First-principles data

Formula; Space group; Theory; Volume [Å³/atom]; measured
Rh2Sb; Fm-3m; r2SCAN+rVV10; 17.8; Rh2Sb (Pnma): volume = 15.89 Å³/atom (diffraction)